First-principles data

monoclinic Al5Si18C20PN4 (space group No. 6); HSE06; computed Eg: 2.52 eV
monoclinic V3KO8 (space group No. 11); HSE06; computed Eg: 3.47 eV; vs measured: band gap 1.91 eV (powder, diffuse reflectance)
triclinic W8Cr7CuSr16O48 (space group No. 2); r²SCAN+U; computed Eg: 0.98 eV
orthorhombic SnPbO3 (space group No. 74); G0W0 with spin-orbit coupling; computed Eg: 3.15 eV; vs measured: SnPbO3 (Fd-3m): band gap 2.8 eV (powder, UV-vis diffuse reflectance)
triclinic Al4Zn4Cd3Se12 (space group No. 1); HSE06; computed Eg: 2.74 eV
tetragonal Ba12SrO20 (space group No. 107); HSE06; computed Eg: 2.74 eV
monoclinic ZnCu2GeO4 (space group No. 12); HSE06; computed Eg: 1.99 eV
monoclinic In2Se3 (space group No. 8); r²SCAN+rVV10; computed Eg: 0.86 eV; vs measured: In2Se3 (α): band gap 1.35 eV
LaHfTaO6 (space group Pna21); r2SCAN; computed Eg: 4.60 eV
K8Gd8O13N3H3 (space group R-3m); HSE06; computed Eg: 3.86 eV
tetragonal TiCdCu2S4 (space group No. 111); r2SCAN; computed Eg: 1.32 eV
orthorhombic SnO2 (space group No. 60); HSE06; computed Eg: 3.07 eV; vs measured: SnO2 (rutile, P42/mnm): band gap 3.54 eV (298 K, direct)